{"formula": "strontium hafnate", "sg": "P4/mbm, #127", "case": "-4.5% biaxial strain in the (110) plane, other dimensions held", "xc": "PBEsol", "lowest optical phonon frequency at Γ (imaginary shown as negative) [1/cm]": -105.9}
{"formula": "HfTa3Si4", "sg": "Pm, #6", "xc": "PBEsol", "V/N [Å^3/atom]": 15.4}
{"formula": "MnBi2S4", "case": "2D sheet", "xc": "HSEsol", "E_vac − E_CBM [eV]": 4.52}
{"formula": "Ru3Ge2", "sg": "P-6m2, #187", "xc": "r2SCAN", "remark": "doubtful: the average over energy may be far from the value at the Fermi level itself, and can even change the other way", "density of electronic states g(E) within roughly 0.2 eV on either side of the Fermi level [states/eV per atom]": 1.098}
{"formula": "BaFCl", "sg": "P4/nmm, #129", "xc": "HSE06@PBE", "calculated energy band gap [eV]": 6.81}
{"formula": "IrAsF", "sg": "P3m1, #156", "case": "at 2 GPa", "xc": "rev-vdW-DF2", "lattice parameter a [Å]": 3.585, "length of lattice vector c [Å]": 4.296, "density [g cm⁻³]": 9.937, "mean NN distance [Å]": 2.368, "average distance from the Ir site to its 6 nearest neighbors [Å]": 2.377}
{"formula": "HfTiN2O", "sg": "Cm, #8", "case": "+2.25% shear strain between [100] and [010]", "xc": "PBE", "remark": "doubtful: the cells may differ in a second way, such as a distortion that only some of them made, so their differences needn't come from the stated change", "average electron effective mass [m0]": 2.06}
{"formula": "K3SbS4", "sg": "I-43m", "xc": "PBEsol", "c11 [GPa]": 39.74, "c12 [GPa]": 5.55, "c44 [GPa]": -2.09}
{"formula": "IrCo", "sg": "R-3m, #166", "xc": "PBEsol", "density of electronic states g(E) within roughly 0.4 eV on either side of the Fermi level [states/eV per atom]": 1.224, "largest single-site spin moment (m_max) [μB]": 1.618}
{"formula": "SrHgCl3", "sg": "R3c", "xc": "PBEsol", "density of electronic states g(E) within roughly 0.2 eV on either side of the Fermi level [states/eV per atom]": 0.360}
{"formula": "CaLaAlO4", "sg": "I4mm, #107", "case": "+3% biaxial strain in the (110) plane, other dimensions held", "xc": "MACE-MPA-0 (machine-learned potential)", "E_strained − E_unstrained [meV per atom]": 24.19, "average in-plane stress (tensile positive) [GPa]": 9.676}
{"formula": "MgCr4Se8", "sg": "R3m, #160", "case": "on the lattice of MgCr4S8", "xc": "HSE06", "net magnetization [Bohr magnetons per atom]": 0.80}
{"formula": "HfTaC2", "sg": "P4/mmm, #123", "measured": "HfTaC2 (alloy, Fm-3m): Young's modulus 523.8 GPa", "xc": "r2SCAN", "density of electronic states g(E) within roughly 0.2 eV on either side of the Fermi level [states/eV per atom]": 0.251, "Fermi velocity averaged over the Fermi surface [10⁵ m/s]": 8.509, "shear modulus (VRH average) [GPa]": 222.8, "VRH Young's modulus [GPa]": 534.5, "c11 [GPa]": 579.6, "c12 [GPa]": 178.9}
{"formula": "Ti3AlC", "sg": "Pm-3m", "case": "at 2 GPa", "xc": "PBE", "V/N [Å^3/atom]": 14.5}
{"formula": "Mo3Ru3Ge2Si", "sg": "P-6, #174", "xc": "PET-OMat-S (machine-learned potential)", "shear modulus (VRH average) [GPa]": 78.56, "VRH Young's modulus [GPa]": 211.2, "c11 [GPa]": 336.9, "c12 [GPa]": 177.0, "c13 [GPa]": 171.6, "c33 [GPa]": 316.6}
{"formula": "Ti3VSi8", "sg": "C222, #21", "xc": "PBEsol", "maximum distance from Ti to its first-shell neighbors [Å]": 2.740}
{"formula": "Zr3GeO8", "sg": "Pmmm, #47", "case": "+3% uniaxial strain along [010]", "xc": "WC", "calculated energy band gap [eV]": 1.22}
{"formula": "PbZn5Se3Te3", "sg": "P3m1, #156", "xc": "PBEsol", "remark": "without LO-TO splitting", "maximum zone-center phonon frequency (no LO-TO splitting) [1/cm]": 221}
{"formula": "monoclinic ZrO2", "sg": "P21/c", "measured": "smallest direct gap 5.3 eV (monoclinic, electron energy loss spectroscopy)", "xc": "GW (G0W0 from PBE)", "calculated minimum direct band gap [eV]": 5.202}
{"formula": "Ag4MnO3", "sg": "Ama2, #40", "xc": "PBE+U", "E_f [eV per atom]": -0.64}
{"formula": "wurtzite AlAs", "sg": "P63mc", "case": "-2% biaxial strain in the (10-10) plane", "measured": "unstrained AlAs (F-43m): volume 22.67 Å³/atom (diffraction)", "xc": "PBE", "V/N [Å^3/atom]": 22.9}
{"formula": "Ta2C", "sg": "R-3m", "measured": "Ta2C (hexagonal): band gap 0 eV (metallic, no gap)", "xc": "PBEsol", "calculated energy band gap [eV]": 0.00}
{"formula": "NbMoN2", "sg": "P3m1", "xc": "PBE", "density of electronic states g(E) within roughly 0.2 eV on either side of the Fermi level [states/eV per atom]": 0.585, "Fermi velocity averaged over the Fermi surface [10⁵ m/s]": 3.319}
{"formula": "InAlPSb", "sg": "Pmm2", "case": "on the lattice of InGaPSb", "xc": "PBE", "calculated energy band gap [eV]": 0.15}